DFT results

Within PET-OMAD-S (machine-learned potential), CaTiIrAl (P-42m, no. 111) is found to have an E_form of -0.32 eV per atom.

C6HBr2N3O6 (C2, no. 5) (under 3 GPa) was studied in r²SCAN+D3(BJ), where its softest optical mode frequency at q = 0 (negative if unstable) equals 51.53 cm^-1.

Within MACE-MPA-0 (machine-learned potential), CoPt (P4/nmm) (remark: without LO-TO splitting) is found to have a highest phonon wavenumber at q = 0 (without LO–TO splitting) of 225 cm^-1.

Within r2SCAN, SnGe7 (P-4m2, no. 115) is found to have a bulk modulus of 66 GPa.

Al2B3N3Sb2 (R3m, no. 160) was studied in rev-vdW-DF2, where its near-Fermi-level density of states (DOS, window half-width ≈ 0.2 eV) equals 0.218 states/eV per atom.

Within LDA, BaNiGa2 (Cmcm, no. 63) (+2.25% shear, axes [001] and [010]) is found to have a near-Fermi-level density of states (DOS, window half-width ≈ 0.2 eV) of 0.598 states/eV per atom.

Within r2SCAN, Mg2Cd3Hg3Se2Te6 (P1, no. 1) is found to have an E_form of -0.56 eV per atom.

Experiment gives Gd2O2Te (I4/mmm) a volume of 19.67 Å³/atom (diffraction). Gd2O2Te (I4/mmm, no. 139) was studied in r2SCAN, where its mean atomic volume equals 19.8 Å³/atom.